At the PBE level, trigonal LiAg (P3m1) shows an average DOS within approximately ±0.2 eV of the Fermi level of 0.343 states/eV per atom and an average electron speed at the Fermi level of 9.587 10⁵ m/s. In the lab, ZrAl3 (I4/mmm) shows a formation enthalpy of -206 kJ/mol (at 298 K, by solution calorimetry). At the optB88-vdW level, D023 ZrAl₃ shows a formation enthalpy of -0.51 eV per atom. According to PBE, hexagonal HgCd₂S₃ (P6₃mc) has a ρ of 5.467 g cm⁻³, a ⟨d_NN⟩ of 2.576 Å, a lattice parameter a of 4.213 Å, a c of 20.62 Å and an avg. NN distance at the Cd site (4 neighbors) of 2.573 Å. At the PET-OMAD-S (machine-learned potential) level, Ruddlesden–Popper Sr₃V₂O₇ (+2% [001] uniaxial strain) shows a strain energy of 2.805 meV/atom and a uniaxial stress (tension positive) of 3.674 GPa. According to PBE, tetragonal LiCdPO₄ (I-4) has a static dielectric constant κ of 6.4. According to PBE, rhombohedral Bi₂RuFeO₆ (R3) (biaxially strained by -4.5% in the (0001) plane) has a V/N of 12.6 A^3/atom. At the rev-vdW-DF2 level, orthorhombic AlB₇Sb₈ (Pmm2) shows a V/N of 23.9 A^3/atom. According to PBE, W4N3 (I4/mmm) (at 4 GPa) has an average DOS within approximately ±0.2 eV of the Fermi level of 0.690 states/eV per atom. According to PET-MAD-S 1.6+D3(BJ) (machine-learned potential), orthorhombic TaIrS₄ (Pmn2₁) (biaxially strained by +1.6% in the (001) plane) has a strain energy of 6.328 meV/atom and an average in-plane stress (σ_xx + σ_yy)/2 (tensile > 0) of 3.242 GPa. According to HSE06, trigonal LiAlS₂ (P3m1) (biaxially strained by -1.5% in the (0001) plane) has a calculated E_g (direct) of 2.772 eV. According to PW91, trigonal RuCoNiSi₆ (P3m1) has an average DOS within approximately ±0.2 eV of the Fermi level of 0.381 states/eV per atom. At the PBEsol level, a two-dimensional crystal of TaS₂ shows an average DOS within approximately ±0.2 eV of the Fermi level of 0.735 states/eV per atom and a mean 2D Young's modulus of 107.2 N/m.